First-principles data

We ran HSE on the Ti<sub>3</sub>Co<sub>2</sub>Cu<sub>3</sub>(10-10) surface (No. 189) (11.2 Å film) and found that its vacuum work function is 3.83 eV.
We ran r²SCAN on the Hf<sub>2</sub>CrB<sub>6</sub>(10-10) surface (No. 191) (9.2 Å film) and found that its net magnetic moment μ is 0.15 μ_B/atom.
When Zr<sub>2</sub>Co<sub>2</sub>Cu (No. 127) is calculated with PET-OMat-S (machine-learned potential), the K<sub>0</sub> is 139 GPa.
When a nanosheet of MnCoO<sub>4</sub> (No. 12) (3 layers) is calculated with r²SCAN+D3(BJ), the maximum site-projected spin moment is 2.677 μ_B.
When a neutral Ba vacancy in Ba2LaFeO6 (Fm-3m) (30-atom cell) is calculated with HSE (remark: not the ground state), the theoretical largest energy gap near the Fermi level is 1.310 eV, the theoretical energy gap between occupied and unoccupied states is 0.281 eV, the total spin moment per cell is 11 μ_B and the maximum site-projected spin moment is 2.796 μ_B.
We ran r²SCAN on the uranium disilicide(100) surface (No. 141) (7.7 Å film) and found that its vacuum work function is 3.77 eV. When USi2 (phase not stated) is measured, the work function is 3 eV (thermionic emission).
When a neutral vacant silicon site (12-fold site) in Mn<sub>6</sub>B<sub>2</sub>Si (No. 71) (36-atom cell) is calculated with HSE, the DOS near E<sub>F</sub> (about ±0.4 eV) is 0.282 states/eV per atom, the spin polarisation of the electronic states near the Fermi level is -20.37 %, the total spin moment per cell is 56.78 μ_B and the maximum site-projected spin moment is 3.090 μ_B.
When the InTeS<sub>2</sub>(10-10) surface (No. 166) (6.5 Å film) is calculated with DFT-LDA, the vacuum work function is 5.21 eV.
When BaIrPtO<sub>6</sub> (No. 149) is calculated with GGA-PBEsol (remark: doubtful), the ΔE<sub>f</sub> is -1.23 eV/atom.
When the InB<sub>2</sub>P<sub>2</sub>As(11-20) surface (No. 156) (5.2 Å film) is calculated with GGA-PBEsol, the theoretical bandgap is 0.00 eV.
When CuPtBiS<sub>3</sub> (No. 19) is calculated with GGA-PBEsol, the mean atomic volume is 19.6 Å3/atom. Experiment gives it a volume of 20.32 Å³/atom (diffraction).
When the (11-20) surface of MgHg3SeTe3 (R3m) (4.5 Å film) is calculated with HISS, the ionization energy is 5.99 eV.
We ran HSEsol on a thin (001)-oriented layer of Na<sub>2</sub>TiO<sub>3</sub> (about 8 Å thick, with Li for the outermost Na) and found that its electron affinity is 2.13 eV.
We ran HISS on the Fe<sub>2</sub>HfF<sub>8</sub>(110) surface (No. 121) (10.4 Å film) and found that its net magnetic moment μ is 0.73 μ_B/atom.
We ran r²SCAN on a mercury-on-zinc substitution in Rh<sub>3</sub>Zn (No. 139) (1 in 8) and found that its DOS near E<sub>F</sub> (about ±0.4 eV) is 0.847 states/eV per atom.
When the Ti<sub>3</sub>WCo<sub>2</sub>(101) surface (No. 123) (11.5 Å film) is calculated with GGA-PBEsol, the DOS near E<sub>F</sub> (about ±0.2 eV) is 1.097 states/eV per atom.